DFT results

DFT-HSE06 predicts that Ru₅Ge [P2/m, #10] (+2% uniaxial strain along [010]) has a cell volume per atom of 13.6 Å3/atom.
DFT-HSE06 gives hexagonal-diamond Ge a calculated E_gap of 0.40 eV.
LAK predicts that BaSc2O2 [I4/mmm] has a formation enthalpy of -2.46 eV atom⁻¹.
HISS predicts that NbCa₃O₄ [P2/c, #13] has a cell volume per atom of 12.5 Å3/atom.
DFT-r2SCAN gives AgTaHf [P4/nmm, #129] a unit-cell parameter a of 3.415 Å, a lattice constant c of 9.684 Å, a volumetric mass density of 13.74 g/cm³ and an average nearest-neighbor distance ⟨dNN⟩ of 2.863 Å.
r2SCAN+SOC predicts that ZrHf₃S₂ [P3̄m1, #164] (remark: doubtful: it includes the strain energy of another functional's geometry) has a mixing energy relative to Zr₂S and Hf₂S in the P3̄m1 structure of 2.784 meV/atom.
vdW-DF-cx predicts that SnCuLaS₃ [P2₁/m, #11] (+2% biaxial strain in the (001) plane) has a strain-induced change in total energy of 3.081 meV/atom and a ⟨σ∥⟩ (tension positive) of 1.020 GPa.
DFT-r2SCAN predicts that GaHg₂CuS₄ [I4̄, #82] has a lowest zone-center optical phonon frequency (negative if imaginary) of 35.51 cm⁻¹, an orientation-averaged phonon thermal conductivity at 300 K of 1.149 W/m-K, a κL perpendicular to c at 300 K of 1.185 W/m-K, a lattice thermal conductivity parallel to c (300 K) of 1.075 W/m-K and a mean κ_lat of the monoisotopic crystal at T = 300 K of 1.152 W/m-K.
DFT-PBEsol gives Ta2C [P-31m] a lowest zone-center optical phonon frequency (negative if imaginary) of 115.5 cm⁻¹.
DFT-HSE06 predicts that HfRhNiSn [F-43m] has an elastic tensor component C44 of 61.24 GPa and a ν (Hill average) of 0.398.
r2SCAN+D3(BJ) predicts that MgV2O6 [Amm2] has a calculated direct band gap of 2.388 eV.
DFT-r2SCAN predicts that GeSiC [P3m1, #156] (at 12 GPa) has a lowest zone-center optical phonon frequency (negative if imaginary) of 83.70 cm⁻¹.
DFT (LDA) predicts that GaNb₂C MAX phase has a cell volume per atom of 13.8 Å3/atom.
DFT-PBEsol gives RhZrTi₂ [P4/mmm, #123] a formation enthalpy of -0.41 eV atom⁻¹.
r2SCAN+D3(BJ)-ATM predicts that BiLaRb₂Se₄ [P2/m, #10] has a hole eff. mass (directional harmonic avg.) of 0.667 m0.
DFT-PBEsol predicts that HgKTlTe [F4̄3m, #216] has an elastic tensor component C44 of 3.86 GPa, a ν (Hill average) of 0.406, an isotropic aggregate VP of 1.982 km/s, a transverse wave speed cT in a polycrystalline solid of 0.789 km/s and a Debye temperature from elastic constants of 83.96 K.
SCAN+rVV10 predicts that ScGaS3 [P21/m] has a formation enthalpy of -1.50 eV atom⁻¹.
DFT-HSE06 gives Sc₂AgAsSe₂ [I4̄m2, #119] (+3% uniaxial strain along [100]) a calculated direct band gap of 2.351 eV, a strain-induced change in total energy of 2.719 meV/atom and a uniaxial normal stress (compression negative) of 0.855 GPa.
DFT-r2SCAN predicts that AlInO₂ [Pna2₁, #33] has a cell volume per atom of 16.1 Å3/atom.
DFT-PBEsol predicts that Zn₂STe [P3m1, #156] (-2.4% biaxial strain in the (11-20) plane) has a cell volume per atom of 22.8 Å3/atom.
HSE06+D3(BJ) gives Bi₄S₃ [R3̄m, #166] (on the lattice of Bi4Se3) a calculated E_gap of 0.00 eV.
Experimentally, unstrained VTl3Se4 (I-43m) has a highest zone-centre phonon of 365.9 cm⁻¹ (300 K, Raman). DFT-PBEsol gives VTl₃Se₄ [I4̄3m, #217] (+3% biaxial strain in the (111) plane) (remark: without LO-TO splitting) a highest Γ-point phonon frequency of 372 cm⁻¹.
DFT-r2SCAN gives Mg₂Hg₂Sr₃P₄ [P3̄m1, #164] a volumetric mass density of 5.106 g/cm³, an average nearest-neighbor distance ⟨dNN⟩ of 2.773 Å, a unit-cell parameter a of 4.336 Å, a lattice constant c of 16.71 Å and an average of the 3 shortest interatomic distances from the Hg site of 2.631 Å.
DFT-r2SCAN predicts that Ti₂HgZnO₆ [R3, #146] has a formation enthalpy of -2.36 eV atom⁻¹.